According to r²SCAN+U, MgMo$_2$O$_4$ [Cm] has a Pugh's ductility index (B/G) of 2.46, a longitudinal acoustic velocity of 6.10 km/s, a transverse elastic wave velocity v$_t$ of 3.13 km/s, an average acoustic velocity of 3.51 km/s, a Debye characteristic temperature of 461 K and a minimum lattice thermal conductivity of 1.3 W/(m K). At the r²SCAN level, SrAu$_3$Ga$_3$ [Pmmn] (remark: metallic, and in good metals electrons carry most of the heat) shows a Pugh's ductility index (B/G) of 3.11, a longitudinal acoustic velocity of 3.32 km/s, a transverse elastic wave velocity v$_t$ of 1.57 km/s, an average acoustic velocity of 1.77 km/s, a Debye characteristic temperature of 194 K and a minimum lattice thermal conductivity of 0.49 W/(m K). According to r²SCAN+U, Cs2MnV2O6Br2 [Cmm2] has a Pugh's ductility index (B/G) of 2.60, a longitudinal acoustic velocity of 3.23 km/s, a transverse elastic wave velocity v$_t$ of 1.63 km/s, an average acoustic velocity of 1.83 km/s, a Debye characteristic temperature of 193 K and a minimum lattice thermal conductivity of 0.46 W/(m K). According to r²SCAN, Ta$_2$Co$_2$Zn [P4/mbm] (remark: metallic, and in good metals electrons carry most of the heat) has a Pugh's ductility index (B/G) of 2.21, a longitudinal acoustic velocity of 4.91 km/s, a transverse elastic wave velocity v$_t$ of 2.61 km/s, an average acoustic velocity of 2.92 km/s, a Debye characteristic temperature of 358 K and a minimum lattice thermal conductivity of 0.96 W/(m K). At the r²SCAN level, AgNb3O8 [Ibam] shows a Pugh's ductility index (B/G) of 3.71, a longitudinal acoustic velocity of 6.48 km/s, a transverse elastic wave velocity v$_t$ of 2.89 km/s, an average acoustic velocity of 3.26 km/s, a Debye characteristic temperature of 433 K and a minimum lattice thermal conductivity of 1.4 W/(m K). At the r²SCAN+rVV10 level, K2SmP2S7 [C2] shows a Pugh's ductility index (B/G) of 2.63, a longitudinal acoustic velocity of 3.21 km/s, a transverse elastic wave velocity v$_t$ of 1.61 km/s, an average acoustic velocity of 1.81 km/s, a Debye characteristic temperature of 182 K and a minimum lattice thermal conductivity of 0.41 W/(m K). According to r²SCAN, Sr$_2$Fe(CN)$_2$ [Ibam] has a Pugh's ductility index (B/G) of 2.15, a longitudinal acoustic velocity of 5.99 km/s, a transverse elastic wave velocity v$_t$ of 3.21 km/s, an average acoustic velocity of 3.58 km/s, a Debye characteristic temperature of 440 K and a minimum lattice thermal conductivity of 1.2 W/(m K). At the r²SCAN+rVV10 level, Ba$_3$Sr$_2$CaS$_6$ [C2/m] shows a Pugh's ductility index (B/G) of 1.65, a longitudinal acoustic velocity of 4.86 km/s, a transverse elastic wave velocity v$_t$ of 2.81 km/s, an average acoustic velocity of 3.12 km/s, a Debye characteristic temperature of 302 K and a minimum lattice thermal conductivity of 0.62 W/(m K). According to r²SCAN, La$_3$Ru$_4$Sn$_{13}$ [Pm$\bar{3}$n] (remark: metallic, and in good metals electrons carry most of the heat) has a Pugh's ductility index (B/G) of 2.26, a longitudinal acoustic velocity of 4.20 km/s, a transverse elastic wave velocity v$_t$ of 2.22 km/s, an average acoustic velocity of 2.48 km/s, a Debye characteristic temperature of 257 K and a minimum lattice thermal conductivity of 0.58 W/(m K). In the lab, La3Ru4Sn13 (Pm-3n) shows a Debye temperature of 150 K (polycrystal, calorimetric, T³ term of low-temperature specific heat). According to r²SCAN, antiperovskite Yb3SnO [Pm-3m] (remark: metallic, and in good metals electrons carry most of the heat) has a Pugh's ductility index (B/G) of 1.33, a longitudinal acoustic velocity of 3.73 km/s, a transverse elastic wave velocity v$_t$ of 2.28 km/s, an average acoustic velocity of 2.52 km/s, a Debye characteristic temperature of 270 K and a minimum lattice thermal conductivity of 0.60 W/(m K). According to r²SCAN+rVV10, C14H11ClN2O [P-1] has a Pugh's ductility index (B/G) of 2.05, a longitudinal acoustic velocity of 3.85 km/s, a transverse elastic wave velocity v$_t$ of 2.09 km/s, an average acoustic velocity of 2.33 km/s, a Debye characteristic temperature of 325 K and a minimum lattice thermal conductivity of 0.98 W/(m K). According to r²SCAN, MgPd$_4$Ga$_2$Al [R$\bar{3}$m] (remark: metallic, and in good metals electrons carry most of the heat) has a Pugh's ductility index (B/G) of 3.16, a longitudinal acoustic velocity of 4.82 km/s, a transverse elastic wave velocity v$_t$ of 2.27 km/s, an average acoustic velocity of 2.56 km/s, a Debye characteristic temperature of 311 K and a minimum lattice thermal conductivity of 0.87 W/(m K). According to r²SCAN+rVV10, Ba$_3$GeS$_5$ [I4/mcm] has a Pugh's ductility index (B/G) of 1.68, a longitudinal acoustic velocity of 4.25 km/s, a transverse elastic wave velocity v$_t$ of 2.45 km/s, an average acoustic velocity of 2.72 km/s, a Debye characteristic temperature of 270 K and a minimum lattice thermal conductivity of 0.57 W/(m K). According to r²SCAN+U, Ba$_2$Co(AsO$_4$)$_2$ [P$\bar{1}$] has a Pugh's ductility index (B/G) of 2.28, a longitudinal acoustic velocity of 4.42 km/s, a transverse elastic wave velocity v$_t$ of 2.33 km/s, an average acoustic velocity of 2.60 km/s, a Debye characteristic temperature of 304 K and a minimum lattice thermal conductivity of 0.78 W/(m K). At the r²SCAN level, Sr$_3$Ni$_3$Ga$_4$ [R3m] (remark: metallic, and in good metals electrons carry most of the heat) shows a Pugh's ductility index (B/G) of 2.05, a longitudinal acoustic velocity of 4.39 km/s, a transverse elastic wave velocity v$_t$ of 2.38 km/s, an average acoustic velocity of 2.66 km/s, a Debye characteristic temperature of 286 K and a minimum lattice thermal conductivity of 0.66 W/(m K). At the r²SCAN level, VCrNiPt [Pmmm] (remark: metallic, and in good metals electrons carry most of the heat) shows a Pugh's ductility index (B/G) of 1.65, a longitudinal acoustic velocity of 5.37 km/s, a transverse elastic wave velocity v$_t$ of 3.11 km/s, an average acoustic velocity of 3.45 km/s, a Debye characteristic temperature of 437 K and a minimum lattice thermal conductivity of 1.2 W/(m K). At the r²SCAN level, YCuAu$_4$Ga$_2$ [R$\bar{3}$m] (remark: metallic, and in good metals electrons carry most of the heat) shows a Pugh's ductility index (B/G) of 4.09, a longitudinal acoustic velocity of 3.42 km/s, a transverse elastic wave velocity v$_t$ of 1.47 km/s, an average acoustic velocity of 1.66 km/s, a Debye characteristic temperature of 189 K and a minimum lattice thermal conductivity of 0.51 W/(m K). At the r²SCAN level, Ba$_6$ZrO$_8$ [Fm$\bar{3}$m] shows a Pugh's ductility index (B/G) of 1.92, a longitudinal acoustic velocity of 4.94 km/s, a transverse elastic wave velocity v$_t$ of 2.74 km/s, an average acoustic velocity of 3.05 km/s, a Debye characteristic temperature of 330 K and a minimum lattice thermal conductivity of 0.76 W/(m K). According to r²SCAN, LaMg$_6$Cu$_2$ [P4/mmm] (remark: metallic, and in good metals electrons carry most of the heat) has a Pugh's ductility index (B/G) of 2.72, a longitudinal acoustic velocity of 4.57 km/s, a transverse elastic wave velocity v$_t$ of 2.27 km/s, an average acoustic velocity of 2.55 km/s, a Debye characteristic temperature of 272 K and a minimum lattice thermal conductivity of 0.65 W/(m K). According to r²SCAN, gadolinium titanate [Cmc2$_1$] has a Pugh's ductility index (B/G) of 2.71, a longitudinal acoustic velocity of 5.90 km/s, a transverse elastic wave velocity v$_t$ of 2.93 km/s, an average acoustic velocity of 3.29 km/s, a Debye characteristic temperature of 428 K and a minimum lattice thermal conductivity of 1.2 W/(m K). According to r²SCAN, HfZr5Zn4 [P4/mmm] (remark: metallic, and in good metals electrons carry most of the heat) has a Pugh's ductility index (B/G) of 2.22, a longitudinal acoustic velocity of 4.80 km/s, a transverse elastic wave velocity v$_t$ of 2.55 km/s, an average acoustic velocity of 2.85 km/s, a Debye characteristic temperature of 316 K and a minimum lattice thermal conductivity of 0.76 W/(m K). According to r²SCAN+rVV10, BaGa$_2$Se$_2$S$_2$ [Cccm] has a Pugh's ductility index (B/G) of 1.84, a longitudinal acoustic velocity of 3.67 km/s, a transverse elastic wave velocity v$_t$ of 2.06 km/s, an average acoustic velocity of 2.29 km/s, a Debye characteristic temperature of 227 K and a minimum lattice thermal conductivity of 0.48 W/(m K). At the r²SCAN+rVV10 level, BaSbTe$_3$ [P2$_1$2$_1$2$_1$] shows a Pugh's ductility index (B/G) of 1.70, a longitudinal acoustic velocity of 2.91 km/s, a transverse elastic wave velocity v$_t$ of 1.67 km/s, an average acoustic velocity of 1.85 km/s, a Debye characteristic temperature of 168 K and a minimum lattice thermal conductivity of 0.32 W/(m K). At the r²SCAN level, Hf$_4$NbN$_5$ [I4/m] (remark: metallic, and in good metals electrons carry most of the heat) shows a Pugh's ductility index (B/G) of 1.78, a longitudinal acoustic velocity of 6.28 km/s, a transverse elastic wave velocity v$_t$ of 3.55 km/s, an average acoustic velocity of 3.95 km/s, a Debye characteristic temperature of 522 K and a minimum lattice thermal conductivity of 1.5 W/(m K). According to r²SCAN+rVV10, La$_8$As$_3$P$_3$N [R$\bar{3}$m] (remark: metallic, and in good metals electrons carry most of the heat) has a Pugh's ductility index (B/G) of 1.77, a longitudinal acoustic velocity of 4.79 km/s, a transverse elastic wave velocity v$_t$ of 2.72 km/s, an average acoustic velocity of 3.02 km/s, a Debye characteristic temperature of 293 K and a minimum lattice thermal conductivity of 0.60 W/(m K). According to r²SCAN, NaBaPdH$_3$ [P6$_3$/mmc] has a Pugh's ductility index (B/G) of 2.83, a longitudinal acoustic velocity of 3.48 km/s, a transverse elastic wave velocity v$_t$ of 1.71 km/s, an average acoustic velocity of 1.92 km/s, a Debye characteristic temperature of 226 K and a minimum lattice thermal conductivity of 0.60 W/(m K). According to r²SCAN, Hf$_4$AlSnN$_2$ [P$\bar{6}$m2] (remark: metallic, and in good metals electrons carry most of the heat) has a Pugh's ductility index (B/G) of 1.59, a longitudinal acoustic velocity of 5.14 km/s, a transverse elastic wave velocity v$_t$ of 3.01 km/s, an average acoustic velocity of 3.33 km/s, a Debye characteristic temperature of 393 K and a minimum lattice thermal conductivity of 0.97 W/(m K). According to r²SCAN, Y$_4$RuIr$_3$ [I4/mmm] (remark: metallic, and in good metals electrons carry most of the heat) has a Pugh's ductility index (B/G) of 2.64, a longitudinal acoustic velocity of 4.34 km/s, a transverse elastic wave velocity v$_t$ of 2.18 km/s, an average acoustic velocity of 2.44 km/s, a Debye characteristic temperature of 269 K and a minimum lattice thermal conductivity of 0.66 W/(m K). At the r²SCAN level, RhPt$_3$Zn$_4$ [P4/mmm] (remark: metallic, and in good metals electrons carry most of the heat) shows a Pugh's ductility index (B/G) of 3.41, a longitudinal acoustic velocity of 4.40 km/s, a transverse elastic wave velocity v$_t$ of 2.02 km/s, an average acoustic velocity of 2.28 km/s, a Debye characteristic temperature of 282 K and a minimum lattice thermal conductivity of 0.81 W/(m K). According to r²SCAN+rVV10, 3R-NbS2 [R3m] has a Pugh's ductility index (B/G) of 1.65, a longitudinal acoustic velocity of 4.59 km/s, a transverse elastic wave velocity v$_t$ of 2.65 km/s, an average acoustic velocity of 2.95 km/s, a Debye characteristic temperature of 325 K and a minimum lattice thermal conductivity of 0.75 W/(m K). In the lab, NbS2 (R3m) shows a Debye temperature of 361 K (3-layer polytype, powder, calorimetric, relaxation calorimetry). According to r²SCAN+U, CuMn$_5$(PO$_4$)$_4$ [P2$_1$] has a Pugh's ductility index (B/G) of 1.89, a longitudinal acoustic velocity of 5.70 km/s, a transverse elastic wave velocity v$_t$ of 3.17 km/s, an average acoustic velocity of 3.53 km/s, a Debye characteristic temperature of 459 K and a minimum lattice thermal conductivity of 1.3 W/(m K). At the r²SCAN level, Zr6CuSb2 [P-62m] (remark: metallic, and in good metals electrons carry most of the heat) shows a Pugh's ductility index (B/G) of 1.78, a longitudinal acoustic velocity of 5.34 km/s, a transverse elastic wave velocity v$_t$ of 3.03 km/s, an average acoustic velocity of 3.37 km/s, a Debye characteristic temperature of 360 K and a minimum lattice thermal conductivity of 0.82 W/(m K).